DFT results

When Nb2VB3 (I4/mmm) is calculated with PET-OMat-S (machine-learned potential), the ΔEf is -0.5 eV atom⁻¹.
When the (1 1 0) facet of zinc blende AlAs (4.0-Å-thick slab) is calculated with HSE06, the theoretical bandgap energy is 2.6 eV. When bulk AlAs (zincblende, F-43m) is measured, the band gap is 2.15 eV (298 K).
When a neutral Sn-on-Ge antisite (next to 1 Si and 3 Sn) in Sn3Ge2Si11 (Cm) (48-atom cell, from the pure elements) is calculated with PBE, the formation enthalpy is 0.6 eV.
We ran PBE on the (0 0 1) facet of B20 NiSi (4.5-Å-thick slab) and found that its near-Fermi-level density of states (DOS, window half-width ≈ 0.2 eV) is 0.407 states/eV per atom.
We ran PBEsol on a neutral O vacancy (site 1 of 8) in HfZrTi2O8 (Cm) (36-atom supercell) and found that its mean outward NN displacement Δr around the defect is 0.141 angstrom and its displacement d_max of the most displaced host atom is 0.173 angstrom.
When L12 LaSn3 (Pm-3m) is calculated with PBE+D3(BJ) (remark: doubtful: it includes the strain energy of another functional's geometry), the ΔEf is -0.7 eV atom⁻¹. In experiments on it, the formation enthalpy is -243 kJ/mol (give or take 0.021, by direct calorimetry).
When the (11-20) surface of HfWN2 (P-6m2) (5.8 Å film) is calculated with PBE, the near-Fermi-level density of states (DOS, window half-width ≈ 0.2 eV) is 0.614 states/eV per atom.
We ran PBEsol on a neutral H interstitial defect in MnSe2 (Pa-3) (24-atom supercell) (remark: not the ground state) and found that its near-Fermi-level density of states (DOS, window half-width ≈ 0.4 eV) is 0.667 states/eV per atom, its near-EF spin polarization is -79.32 %, its M_tot per cell is 7.285 μ_B and its largest atomic spin magnetic moment is 1.218 μ_B.
When Nb3As3I2Br (Cm) is calculated with MACE-MPA-0 (machine-learned potential), the incompressibility is 29 GPa.
When a sheet of Fe2SSe (P4mm) (2 layers) is calculated with rev-vdW-DF2 (remark: doubtful), the work function is 4.6 eV.
When Mg4ZnO5 (Immm) is calculated with PBE, the polycrystalline shear modulus in the Voigt-Reuss-Hill approximation is 104.1 GPa, the Hill Young's modulus EH is 255.2 GPa, the VRH Poisson's ratio is 0.225, the longitudinal sound speed in the polycrystalline material is 8.411 km s⁻¹ and the aggregate shear-wave velocity VS is 5.009 km s⁻¹.
We ran PBEsol on a sheet of GeBiSbSe4 and found that its near-Fermi-level density of states (DOS, window half-width ≈ 0.4 eV) is 0.147 states/eV per atom.